First-principles data

## Mn2Fe3Co2 [Cm]
GGA-PBEsol results
net magnetic moment: 1.70 μB per atom

## InGaPSb [P3m1]
LDA results
formation energy: -0.17 eV per atom

## SnGe3Se2Te2 [R3m]
mBJ results
computed band gap: 0.67 eV

## C₁₀H₁₆N₂Se₂ [P-1], P = 1 GPa
DD-RSH-CAM results
computed band gap: 4.72 eV

## Co₄CuAl₅ intermetallic [R-3m], +1% (0001) biaxial strain
v2-sregTM results
density of states within about 0.2 eV of the Fermi level: 0.600 states/eV per atom

## Fe₄CoGa₂ intermetallic [R-3m]
r²SCAN results
density of states within about 0.2 eV of the Fermi level: 0.617 states/eV per atom
spin polarisation near the Fermi level: -38.77 %
largest spin moment on one atom: 2.572 μB

## V3Co4Ge2Si2 [Immm]
r²SCAN+rVV10 results
formation energy: -0.31 eV per atom

## K₂PdF₃Cl [Amm2]
r²SCAN results
volume: 19.7 Å³ per atom

## Mg2Al2Se5 [P-3m1]
HSE06+D3 results
computed smallest direct gap: 2.214 eV
hole mass (harmonic mean over directions): 0.663 m_e

## barium copper indium sulfide (BaCu₂InS₄) [I-42m]
r²SCAN results
density: 4.727 g/cm³
mean distance to the nearest neighbour: 2.501 Å
lattice constant a: 6.543 Å
lattice constant c: 8.329 Å
mean distance from the In site to its 4 nearest neighbours: 2.480 Å

## Sc4RhCo2Hg [R-3m]
HSE results
net magnetic moment: 0.34 μB per atom

## ScNiGa intermetallic [P-62m]
vdW-DF2 results
remark: doubtful
density of states within about 0.2 eV of the Fermi level: 0.751 states/eV per atom

## hafnium tin titanium sulfide (HfSn₂TiS₈) [C2/m], +3.6% (001) biaxial strain
r²SCAN results
energy relative to the unstrained cell: 17.54 meV/atom
mean in-plane stress, positive in tension: 3.316 GPa

## Co₈Ru intermetallic [I4/mmm]
HSE12s results
remark: doubtful: the cell isn't fully relaxed
net magnetic moment: 2.12 μB per atom

## Fe₂MnPd intermetallic [Fm-3m], P = 10 GPa
GGA-PBEsol results
remark: doubtful
lattice constant a: 5.729 Å
density: 9.647 g/cm³
mean distance to the nearest neighbour: 2.481 Å
shortest distance from Pd to its first shell of neighbours: 2.481 Å
longest distance from Pd to its first shell of neighbours: 2.481 Å
change in volume: -5.052 %

## Cd5HgS5Te [P3m1]
r²SCAN results
bulk modulus: 56 GPa

## PbCd₂SSe₂ [Imm2]
HSE results
volume: 31.1 Å³ per atom

## manganese boride (Mn₃B₄) [Immm], -1.6% (100) biaxial strain
MACE-MPA-0 (machine-learned potential) results
volume: 7.4 Å³ per atom
experimental value: unstrained Mn3B4 (Immm): volume 8.24 Å³/atom (diffraction)

## ZnAc2O4 [I4/mmm], +0.5% biaxial strain in the (001) plane
AK13 results
hole mass (harmonic mean over directions): 0.771 m_e

## Sn₄SSeTe₂ [C2/m]
SevenNet-0 (machine-learned potential) results
remark: without LO-TO splitting
highest zone-center phonon frequency: 144 cm⁻¹

## MoTi₂SSe₅ [P3m1]
MGGAC results
density of states within about 0.2 eV of the Fermi level: 0.313 states/eV per atom

## Ag₆AsPO₈ [R3], -1.5% (10-10) biaxial strain
GGA-PBEsol results
mean electron effective mass: 0.77 electron masses

## TaGeAs [P4/nmm]
PET-OMat-S (machine-learned potential) results
formation energy: -0.35 eV per atom

## Mg2ScN [R-3m]
LDA results
volume: 16.8 Å³ per atom

## MnCoIn intermetallic [I4mm]
LDA results
volume: 13.6 Å³ per atom

## Ga₆PSb₅ [Pmmm], same cell size and shape as In₆PSb₅
HSE results
computed band gap: 0.00 eV

## Ag₂TeCl₆ [R-3], -1% (11-20) biaxial strain
HSE06+D3(BJ) results
computed smallest direct gap: 3.575 eV

## TaTi₃C₂Ge₂ [Pmm2]
r²SCAN results
lattice constant a: 3.049 Å
lattice constant b: 5.756 Å
lattice constant c: 6.516 Å
density: 7.172 g/cm³
mean distance to the nearest neighbour: 2.309 Å
shortest distance from Ta to its first shell of neighbours: 2.232 Å

## C8H26Al2N4 [P-1], at 6 GPa
r²SCAN+D3(BJ) results
computed smallest direct gap: 4.439 eV

## WTiIr2O8 [Cmm2], +0.5% biaxial strain in the (100) plane
PET-OMat-S (machine-learned potential) results
volume: 11.3 Å³ per atom

## MnPtPd2 [P4/mmm]
LDA results
lowest optical phonon at the zone centre (negative if imaginary): 135.3 cm⁻¹

## F [R-3m], P = 6 GPa
SevenNet-0+D3(BJ) (machine-learned potential) results
remark: doubtful: it relaxed to a cell whose proportions differ from the given one's by over 8%
volume: 12.6 Å³ per atom